Co2NbTe6 (space group #194) was studied in DFT (r2SCAN) (remark: the magnetic order is undecided), where its magnetic moment equals 0.08 μB/atom.
In the lab, MgC2 (P42/mnm) shows a formation enthalpy of 87.85 kJ/mol, or 0.3035 eV/atom (quoted from the NIST-JANAF tables). Within r2SCAN+rVV10, MgC2 (space group #136) is found to have a ΔEf of 0.31 eV/atom.